## monoclinic HfO₂, (001)-plane biaxial strain: +3%
PBEsol results
electron effective mass m*: 1.39 m_e

## 2H-AlCuO₂ in P6₃/mmc, No. 194, (0001)-plane biaxial strain: -2.4%
PBE results
E(ε) − E(0): 12.95 meV atom⁻¹
average of the two in-plane principal stresses (tension taken as positive): -8.860 GPa

## Co₃Ge₂SiTi₃ in P6̄2m, No. 189
MACE-MPA-0 (machine-learned potential) results
lowest q = 0 optical phonon frequency ν_opt (minus sign if imaginary): 80.93 1/cm

## Ge₂In₂O₇ in Fd3̄m, No. 227, (001)-plane biaxial strain: +2.4%
r²SCAN results
atomic volume: 11 Å3/atom
lab value: unstrained Ge2In2O7 (C2/m): volume 12.73 Å³/atom (300 K, diffraction)

## BaBiO3 in Pm-3m
MACE-MPA-0 (machine-learned potential) results
atomic volume: 17 Å3/atom
lab value: BaBiO3 (C2/m): volume 16.35 Å³/atom (diffraction)

## Al₄Co₆TaTi in Pmm2, No. 25, (001)-plane biaxial strain: -0.5%
PBE results
longest center-to-vertex distance in the Ta coordination polyhedron: 2.558 Å
out-of-plane strain normal to (001): 0.477 %

## ordered Hf₀.₂₅Zr₀.₅Ti₀.₂₅N in P2/m, No. 10
PET-OMAD-S (machine-learned potential) results
lowest q = 0 optical phonon frequency ν_opt (minus sign if imaginary): 136.6 1/cm

## ordered In₁.₅Ga₀.₅O₃ in R3, No. 146
HSE06@PBE results
calculated smallest direct gap: 2.713 eV

## SnPtS4 in P3m1, -0.8% biaxial strain in the (0001) plane
PBE+D3(BJ) results
lattice parameter a: 3.581 Å
lattice constant c: 11.02 Å
density: 5.997 g/cm3
mean NN distance: 2.477 Å
shortest S–neighbor distance in the first coordination shell: 2.394 Å
longest center-to-vertex distance in the S coordination polyhedron: 2.560 Å

## Co₂Fe₂Ni in R3m, No. 160
LDA results
magnetization M: 1.6 μ_B/atom

## Lu2InGaO6 in P-6m2
MACE-MPA-0 (machine-learned potential) results
remark: without LO-TO splitting
top zone-centre optical mode: 661 1/cm

## ordered Sc₀.₇₅In₀.₂₅N in C2/m, No. 12, at p = 6 GPa
PBE results
lowest q = 0 optical phonon frequency ν_opt (minus sign if imaginary): 137.5 1/cm
one-third of the trace of the high-frequency dielectric tensor: 9.593
directionally averaged long-wavelength refractive index: 3.097

## face-centered cubic Ag, at p = 2.5 GPa
EAM (force field) results
atomic volume: 17 Å3/atom
lab value: Ag (Fm-3m) at ambient pressure: volume 17.05 Å³/atom (293 K, diffraction)

## BaMnO₄Y in Pnma, No. 62
PBE+U results
atomic volume: 14 Å3/atom

## Na3Ag2F5 in I4/mmm
PBE results
atomic volume: 14 Å3/atom

## Al₂CS in R3m, No. 160
PBEsol results
lowest q = 0 optical phonon frequency ν_opt (minus sign if imaginary): 145.8 1/cm

## GeTa in P6₃/mmc, No. 194
PBE results
atomic volume: 17 Å3/atom

## Ge₂Ni₃Zn₃ in Pmm2, No. 25, +1.12% shear deformation between [001] and [010]
LDA+SOC results
calculated band gap: 0.0 eV

## C₂InV in P3m1, No. 156, P3m1 configuration, 10% heteroatomic pairs
PBE results
atomic volume: 14 Å3/atom

## rock salt CsI, (001)-plane biaxial strain: +3%
PBE+D3(BJ) results
lowest q = 0 optical phonon frequency ν_opt (minus sign if imaginary): 50.05 1/cm

## B2 AuZn
PBEsol results
atomic volume: 15 Å3/atom
lab value: volume 16.23 Å³/atom (diffraction)

## TiSiC2 in P-6m2
rev-vdW-DF2 results
calculated band gap: 0.0 eV

## Mo3Al in Immm
r²SCAN results
atomic volume: 15 Å3/atom

## CuSn3O4, sheet, +6% uniaxial strain in its plane, at right angles to a shortest lattice vector, other dimensions held
PBEsol results
mean NN distance: 2.071 Å
out-of-plane distance between the outermost atoms: 2.287 Å
shortest Cu–neighbor distance in the first coordination shell: 1.956 Å
longest center-to-vertex distance in the Cu coordination polyhedron: 1.956 Å